First-principles data

According to r2SCAN+rVV10, Mg₂Zr₃Sb₃ in P6₃/mcm, No. 193 has a volume of 21.9 Å³/atom.
At the DFT-r2SCAN level, GaRhTeO₆ in P4₂nm, No. 102 shows a volume of 10.6 Å³/atom.
At the DFT-HSE06 level, CsSnCl3 in Pnma shows a volume of 34.8 Å³/atom. When CsSnCl3 (Pm-3m) is measured, the volume is 33.35 Å³/atom (diffraction).
At the DFT-r2SCAN level, Y₂Fe₃Co in R3̄m, No. 166 shows a volume of 16.4 Å³/atom.